With vdW-DF3-opt2, we obtain for BN (boron nitride) [F4̄3m] a ΔEf of -1.38 eV/atom. Measurements on BN (F-43m) find a formation enthalpy of -266.8 kJ/mol (cubic (c-BN), 298 K, fluorine combustion calorimetry).
Calculations on claudetite I (diarsenic trioxide) (after r2SCAN+rVV10 structural relaxation) with QSGW yield a calculated electronic band gap of 7.05 eV. Experiment gives As2O3 (P21/c) a band gap of 4.0 eV (monoclinic).
With DFT (PBE), we obtain for 1T-hafnium(IV) telluride [P3̄m1] a ΔEf of -0.83 eV/atom.
Calculations on Ba₅Nb₄O₁₅ [P3̄m1] (r²SCAN-relaxed geometry) with QSGW with the vertex yield a calculated electronic band gap of 5.21 eV. As measured, it has a band gap of 3.85 eV (layered perovskite).
With vdW-DF2, we obtain for chromium aluminium carbide MAX phase an a of 2.902 Å and a cell parameter along the c axis of 12.853 Å. As measured, it has a = 2.86, c = 12.82 Å (H phase).
With B3LYP, we obtain for orthorhombic LuFeO₃ [Pnma] (structure from r2SCAN with a Hubbard U correction) a calculated electronic band gap of 3.57 eV. As measured, LuFeO3 (Pnma) has an optical gap of 2.06 eV (orthorhombic perovskite, powder, UV-visible absorbance).
With revTPSS, we obtain for CaF₂ (calcium difluoride) [Fm3̄m] a TO phonon wavenumber at the Brillouin zone centre of 246 cm^-1. In experiments on it, the zone-centre TO phonon is 266 cm⁻¹ (infrared absorption maximum).
With HSEsol, we obtain for cubic europium titanium oxide a calculated electronic band gap of 0.54 eV.
With r²SCAN+U, we obtain for srebrodolskite (dicalcium ferrite) an effective isotropic shear modulus μ of 60.2 GPa, an isotropic modulus of elasticity E of 158 GPa, a ν_iso of 0.309, a c11 of 211 GPa, a c12 of 94.5 GPa and a c13 of 96.1 GPa.
Calculations on 6H-B Ba₃NiSb₂O₉ with DFT (PBEsol) yield a spin magnetic moment μS on the nickel atom of 1.43 Bohr magnetons.
Calculations on trinickel diborate kotoite with BLYP yield a spin magnetic moment μS on the nickel atom of 1.55 Bohr magnetons.
Calculations on full-Heusler Co₂FeSi with LAK yield a spin magnetic moment μS on the cobalt atom of 1.61 Bohr magnetons and a spin magnetic moment μS on the iron atom of 3.20 Bohr magnetons. As measured, Co2FeSi (Fm-3m) has an ordered moment of 1.2 μB (L2_1 full Heusler, for Co, 300 K, XMCD at L2) and an ordered moment of 2.6 μB (L2_1 full Heusler, for Fe, 300 K, XMCD at L2).
With PBE+D3, we obtain for rhombohedral SbI3 [R-3] an a of 7.393 Å and a cell parameter along the c axis of 20.484 Å. In experiments on it, a = 7.466 Å (BiI3 type).
Calculations on cristobalite-type boron orthophosphate with DFT (PBE) (remark: of the electrons alone, at long wavelengths) yield an index of refraction of 1.61 and a Δn of 0.00608. In experiments on BPO4 (I-4), the refractive index is 1.597 (high-cristobalite type, at 589 nm, mean index) and the size of the birefringence is 0.0052 (at 1014 nm).
With HSEsol, we obtain for pyrite-type platinum diantimonide a calculated electronic band gap of 0.12 eV. As measured, PtSb2 (Pa-3) has a band gap of 0.11 eV (pyrite, little temperature dependence up to room temperature).
Calculations on InSb₂Se₄Br [C2/m] with revPBE (remark: it relaxed far from the starting structure) yield a ΔEf of -0.40 eV/atom.
With r²SCAN+rVV10, we obtain for Bi3FeMo2O12 [C2/c] (remark: in its own antiferromagnetic order) a magnetic moment per atom of 0.00 μB per atom.
With BEEF-vdW, we obtain for Cs3Cu2I5 [Pnma] a V/N of 47.3 A^3/atom. Experiment gives it a volume of 42.61 Å³/atom (diffraction).
With RPBE, we obtain for EuCdGeSe₄ [Ama2] a ΔEf of -0.84 eV/atom.
Calculations on scheelite-type gadolinium lithium fluoride with r²SCAN0 (remark: in its own antiferromagnetic order) yield a magnetic moment per atom of 0.00 μB per atom.
With revPBE+D3, we obtain for KInSe₂ [C2/c] (remark: it relaxed far from the starting structure) a ΔEf of -0.89 eV/atom.
With PBE+U, we obtain for inverse spinel cobalt ferrite [Imma] a V/N of 10.9 A^3/atom.
Calculations on defect chalcopyrite HgGa2Se4 [I-4] with DFT (PBEsol) yield a calculated electronic band gap of 0.90 eV. When HgGa2Se4 (I-4) is measured, the band gap is 1.95 eV.
With rVV10, we obtain for hcp thulium a sound velocity, longitudinal of 3.11 km s⁻¹, a transverse sound velocity of 1.83 km s⁻¹ and a ΘD of 193 K. Experimentally, it has a longitudinal speed of sound of 3.009 km/s (293 K), a transverse speed of sound of 1.809 km/s (293 K) and a Debye temperature of 200 K (0 K, from elastic constants).